Computed values

formula; space group; measured; method; remark; result
RhPb; #191; volume = 20.61 Å³/atom (diffraction); vdW-DF3-opt2; -; volume 21.1 Å³ per atom
L10 iron platinum; #123; volume = 13.80 Å³/atom (diffraction); vdW-DF2; -; volume 15.3 Å³ per atom
kyawthuite (bismuth antimonate); -; highest zone-centre phonon = 783 cm⁻¹ (powder, Raman); r2SCAN; without LO-TO splitting; highest zone-center phonon 774 cm⁻¹
Gd5Si3; P63/mcm; -; HSE06+D3; -; spin moment of Gd 7.30 μB
Mg3Al2Si3O12; Ia-3d; -; r2SCAN+D4; without LO-TO splitting; highest zone-center phonon 1075 cm⁻¹
CsInTe2; #15; -; r2SCAN+rVV10, corrected for spin-orbit coupling; -; formation energy -0.91 eV per atom
Tl2Hg3Te4; C2/c; -; PBE0; -; "lattice constant a 13.160 Å; lattice constant b 7.364 Å; lattice constant c 14.422 Å; cell angle β 116.46 degrees"
Si2ON2; Cmc21; volume = 11.81 Å³/atom (diffraction); MS2; -; volume 11.8 Å³ per atom
InI; Cmcm; volume = 37.20 Å³/atom (diffraction); vdW-DF3-opt2; -; volume 36.5 Å³ per atom
CaCu5-type LaNi5; P6/mmm; bulk modulus = 126.8 GPa (single crystal); PBE+D3; -; bulk modulus 148 GPa
C15 ZrCr2; Fd-3m; bulk modulus = 162 GPa (C15); revTPSS; -; bulk modulus 196 GPa
orthorhombic BaZn2As2; -; a = 10.01, b = 4.246, c = 10.91 Å (diffraction, on the paper's own axes); optB88-vdW; -; "lattice constant a 10.063 Å; lattice constant b 4.276 Å; lattice constant c 10.946 Å"
rhombohedral bismuth triselenide; -; bulk modulus = 53 GPa (rhombohedral tetradymite, 300 K, high-pressure powder XRD); optB86b-vdW, Reuss's bound, as under hydrostatic pressure; -; bulk modulus 32 GPa
Ba3GeS5; #62; band gap = 3.0 eV (orthorhombic, single crystal); r2SCAN0; -; theoretical band gap 4.22 eV
ReO3-type scandium trifluoride; -; -; r2SCAN+rVV10; -; "isotropic shear modulus 44.1 GPa; isotropic Young's modulus 115 GPa; isotropic Poisson's ratio 0.308; elastic constant C11 263 GPa; elastic constant C12 18.8 GPa; elastic constant C13 18.8 GPa"
calcium magnesium disilicate diopside; -; -; revPBE; -; electronic permittivity 2.96